Computed values

We ran PBE+D3(BJ) on orthorhombic Sn₃ZnO₄ [Pmm2] and found that its electron effective mass m* is 0.49 m0. We ran PBEsol on orthorhombic Li₄GeO₄ [Cmcm] and found that its calculated band gap is 4.24 eV. Experimentally, Si3N4 (cubic spinel, Fd-3m) has a band gap of 4.8 eV (powder, soft X-ray absorption and emission spectroscopy). We ran PBE on beta-Si₃N₄ [P6₃/m] and found that its calculated minimum direct band gap is 4.446 eV. When AlGaNP [Pmn21] is calculated with SCAN, the calculated band gap is 0.00 eV.